{"formula": "Cs2AgBiCl6", "sg": "I4/m", "xc": "PET-OMAD-S (machine-learned potential)", "remark": "without LO-TO splitting", "highest zone-center phonon [cm-1]": 272, "experimental value": "Cs2AgBiCl6 (Fm-3m): highest zone-centre phonon = 280 cm⁻¹ (single crystal, Raman spectroscopy at 532 nm)"}
{"formula": "BaZnSn2", "sg": "Cmcm", "case": "(001) surface, 7.1 Å film", "xc": "PBEsol", "surface energy [J/m2]": 0.65}
{"formula": "Nb2W3Si3C8", "sg": "P3m1", "case": "Ga substituting for Si (site 1 of 3), 8.33% Ga", "xc": "PBEsol", "density of states within about 0.4 eV of the Fermi level [states/eV per atom]": 0.443}
{"formula": "Ti4Nb2CN5", "sg": "C2/m", "case": "(100) facet, t_film = 4.5 Å", "xc": "r²SCAN", "work function [eV]": 3.05}
{"formula": "LaBiO2Se", "sg": "P21/m", "xc": "r2SCAN+D4", "formation energy [eV/atom]": -2.23}
{"formula": "L21 FeCo2Ge", "case": "zinc at the iron position, 1 out of 8", "xc": "r²SCAN", "substitution energy [eV]": 0.45}
{"formula": "Nb2Mn3Rh", "sg": "P63/mmc", "case": "neutral niobium on the rhodium site, 36-atom supercell, referenced to the pure elements", "xc": "HSE06", "remark": "doubtful: it includes the strain energy of another functional's geometry", "formation energy [eV]": 1.82}
{"formula": "Hf2PtGa2", "sg": "C2/m", "case": "zirconium at the hafnium position (10-fold site), 1 out of 12", "xc": "HSE06", "substitution energy [eV]": -0.23}